Within DFT-r2SCAN, Li2Fe11Pd3N4 in Pmmm is found to have a heat of formation of -0.20 eV per atom.
Within HSE06, on the structure from r²SCAN+rVV10, of the electrons alone, at long wavelengths, monoclinic Cu2SiS3 in Cc is found to have an index of refraction calculated with HSE06 of 2.594 and a HSE06 birefringence of 0.038.
La3Mn2Fe3O12 in R3 was studied in DFT-r2SCAN (remark: the magnetic order is undecided), where its magnetic moment equals 0.00 μ_B/atom.
Within r²SCAN linear response, mean field, tetragonal Ca₂CuO₂Cl₂ in No. 139 is found to have a Néel temperature in the mean-field approximation (linear response) of 462 K.
In the lab, CuAlO2 (R-3m) shows an electronic permittivity of 3.6 (single crystal, along c, refractive index from interference fringes). tetragonal CuAlO₂ in No. 119 was studied in DFT-r2SCAN, where its electronic contribution to the dielectric constant from r2SCAN equals 4.05.
Within DFT-r2SCAN, monoclinic Li₂CdF₄ in No. 14 is found to have a mass per unit volume of 3.74 g/cm3, a decomposition energy (negative if stable) of 76 meV per atom and a cohesive energy (E_coh) of 3.91 eV per atom.
Measurements on Ga2O3 (C2/m) find a volume of 10.44 Å³/atom (273 K, diffraction). Within DFT-r2SCAN, β-Ga₂O₃ is found to have a V/N of 10.5 Å3/atom.
Within DFT-PBE, LuSI in R-3m is found to have a theoretical direct gap Eg^dir of 2.93 eV.
As measured, ZrI3 (phase not stated) has a density of 5.18 g/cm³. orthorhombic ZrI₃ in No. 58 was studied in r²SCAN+D4, where its mass per unit volume equals 5.44 g/cm3 and its decomposition energy (negative if stable) equals 108 meV per atom.
monoclinic PbCdOCl₂ in No. 11 was studied in DFT-r2SCAN, where its magnetic moment equals 0.00 μ_B/atom.
hexagonal NbMnB in No. 189 was studied in DFT-r2SCAN, where its bulk modulus K equals 286 GPa.
trigonal KLiZn₂P₂ in No. 164 was studied in DFT-r2SCAN, where its V/N equals 19.6 Å3/atom.
Mn4B in I4/mcm was studied in DFT-r2SCAN (remark: the magnetic order is undecided), where its magnetic moment equals 0.10 μ_B/atom.
Experiment gives CsH2AsO4 (Fdd2) a volume of 15.72 Å³/atom (diffraction). Within DFT-r2SCAN, CsH2AsO4 in Fdd2 is found to have a V/N of 16.0 Å3/atom.
Within DFT-r2SCAN, alpha-NaFeO2-type SrHfN₂ in No. 166 is found to have a theoretical direct gap Eg^dir of 1.23 eV.
rhombohedral Li₂(HF₂)F in No. 166 was studied in DFT-PBE, where its V/N equals 8.6 Å3/atom.
Within DFT-r2SCAN, triclinic CaCdB₂O₅ in No. 1 is found to have a heat of formation of -2.54 eV per atom.
Within DFT-r2SCAN, H-LaBO₃ in No. 11 is found to have a magnetic moment of 0.00 μ_B/atom.
Within DFT-PBE, orthorhombic TaNb₂Co₂Si₃ in No. 63 is found to have a heat of formation of -0.69 eV per atom.
tetragonal LaIrC₂ in No. 76 was studied in DFT-PBE, where its V/N equals 15.3 Å3/atom.
RbSnF3 in Pmn21 was studied in rev-vdW-DF2, where its magnetic moment equals 0.00 μ_B/atom.
rhombohedral Ba₂CaB₆O₁₂ in No. 148 was studied in G0W0@r²SCAN, where its theoretical difference between the direct and fundamental G0W0 band gaps without excitonic effects equals 0.33 eV.
Within DFT-PBE, CsTaF6 in R-3m is found to have a V/N of 20.8 Å3/atom.
When LaNbO4 (C2/c) is measured, the volume is 13.95 Å³/atom (diffraction). Within DFT-PBEsol, LaNbO4 in I41/a is found to have a V/N of 13.8 Å3/atom.
Within r²SCAN+U, orthorhombic LiV₂Cl₅ in No. 20 is found to have a V/N of 21.1 Å3/atom.
Li3LuP2 in P-3m1 was studied in DFT-r2SCAN, where its theoretical direct gap Eg^dir equals 1.21 eV.
triclinic VReO₆ in No. 1 was studied in r²SCAN+rVV10, where its magnetic moment equals 0.00 μ_B/atom.
Within r²SCAN+rVV10, triclinic CsAgHg₂I₆ in No. 1 is found to have a bulk modulus K of 14 GPa.
Within r²SCAN+rVV10, trigonal RhSCl in No. 156 is found to have a V/N of 19.1 Å3/atom.
Within DFT-r2SCAN, monoclinic V₃BC in No. 11 is found to have a modulus of rigidity of 183 GPa and a tensile modulus of 443 GPa.
rhombohedral AlGeS in No. 166 was studied in DFT-HSE06, where its theoretical direct gap Eg^dir equals 1.04 eV.
triclinic PtSi₂O₆ in No. 2 was studied in r²SCAN+rVV10, where its bulk modulus K equals 80 GPa.